First-principles data

Q: What does OFR2 give for Sr2SnS3F2 in Pnma, no. 62?
A: The V/N is 20.5 A^3/atom.
When it is measured, the volume is 20.79 Å³/atom (diffraction).

Task: estimate the r2SCAN meta-GGA result for antiperovskite MgNi3C.
Answer: formation energy per atom -0.11 eV atom⁻¹

Task: estimate the G0W0@PBE result for Zn2MoO4(TeO3) in P21, no. 4 (r2SCAN-optimized structure).
Answer: calculated band-gap energy 5.61 eV

Q: What does rVV10 give for SrHI3O9 in P21/c, no. 14?
A: The a-axis length is 7.116 Å, the unit-cell edge length b is 16.042 Å, the c-axis length is 7.400 Å and the lattice parameter β is 92.99 deg.